DFT results

| formula | symmetry | system | lab value | functional | volume [Å3/atom] |
|---|---|---|---|---|---|
| Sn2GeSiS8 | Cmm2, #35 | - | - | DFT (LDA) | 20.3 |
| SnGeSeTe | P4mm, #99 | - | - | DFT (LDA) | 26.5 |
| TaSbO5 | P2/m, #10 | (001) in-plane biaxial strain of -1.2% | - | PET-MAD-S 1.6 (machine-learned potential) | 12.0 |
| ordered Ga1.5Al0.5O3 | Cm, #8 | (001) in-plane biaxial strain of -0.8% | - | GFN1-xTB (tight binding) | 11.0 |
| rock-salt scandium mononitride | Fm-3m, #225 | (001) in-plane biaxial strain of -1.5% | unstrained ScN (Fm-3m): volume 11.46 Å³/atom (diffraction) | PET-OMat-S (machine-learned potential) | 11.3 |
| Ge3Sn | P-6m2 | - | - | DFT-PBE | 27.1 |
| MnP-type iron arsenide | - | (100) in-plane biaxial strain of -1.5% | unstrained FeAs (Pnma): volume 13.81 Å³/atom (diffraction) | DFT-PBEsol | 12.7 |
| SnSi11 | Cm, #8 | pressure: 4 GPa | - | MACE-MPA-0 (machine-learned potential) | 21.9 |